Simulation summary

Q: What does MACE-MPA-0 (machine-learned potential) give for the TiNiS₂(010) surface in Imm2 (5.6 Å thick layer)?
A: The surface energy is 1.6 J/m².

Task: estimate the DFT (PBEsol) result for the (110) surface of CdZnTe2 in I-42d (8.9 Å film).
Answer: mean distance to the nearest neighbour 2.635 Å, distance between the film's outermost nuclei 7.299 Å and shortest distance between two atoms 2.570 Å

In experiments on the (10-10) surface of ZnO (P63mc), the ionisation energy is 8 eV ((10-10) face).
Q: What does HSE06@PBE give for the (10-10) surface of wurtzite ZnO in P63mc (8.5 Å film)?
A: The ionization potential is 7.2 eV.

Task: estimate the LAK result for a neutral magnesium-on-lead antisite defect in magnesium plumbide in P3̄m1 (calculated in a cell of 27 atoms).
Answer: density of states within about 0.4 eV of the Fermi level 0.382 states/eV per atom

In the lab, TiO2 (phase not stated) shows a band gap of 3.2 eV (bulk).
Task: estimate the HSE06 hybrid DFT result for titania in Pnma.
Answer: calculated band gap 4.6 eV

Q: What does DFT (PBEsol) give for ordered In₀.₅Ga₀.₅N in P3m1?
A: The bulk modulus is 155 GPa.

Q: What does PET-OMat-S (machine-learned potential) give for TaMo₂WCN₃ in P3m1?
A: The elastic constant C44 is 215.0 GPa, the highest zone-centre vibration of the computed cell is 659.6 cm⁻¹ and the energy of mixing from TaMo3CN3 and TaW3CN3 in the P3m1 structure is -15.60 meV/atom.

Q: What does PET-OMat-S (machine-learned potential) give for the (110) surface of Mn2CdSi in P4/mmm (5.8 Å film)?
A: The surface energy is 1.1 J/m².

Task: estimate the AM05 result for a substitutional chromium impurity at the tungsten site in WSiC₂ in R3m (1/7 substitution).
Answer: density of states within about 0.4 eV of the Fermi level 0.421 states/eV per atom, spin polarisation near the Fermi level 8.93 %, net spin moment of the cell 1.521 μB and largest spin moment on one atom 1.375 μB

Task: estimate the DFT (PBEsol) result for the (001) surface of rutile GeO2 in P42/mnm (4.3 Å film) (remark: doubtful).
Answer: mean distance to the nearest neighbour 1.781 Å and shortest distance between two atoms 1.761 Å

Task: estimate the DFT (PBEsol) result for GeSi₅ in Imm2 (remark: doubtful: the k-points may have missed a band edge, or a crossing of bands).
Answer: calculated widest gap near the Fermi level 0.555 eV and calculated gap between filled and empty levels 0.555 eV

Q: What does PET-MAD-S 1.6 (machine-learned potential) give for CuAl₃ in C2/m?
A: The volume is 15 Å³ per atom.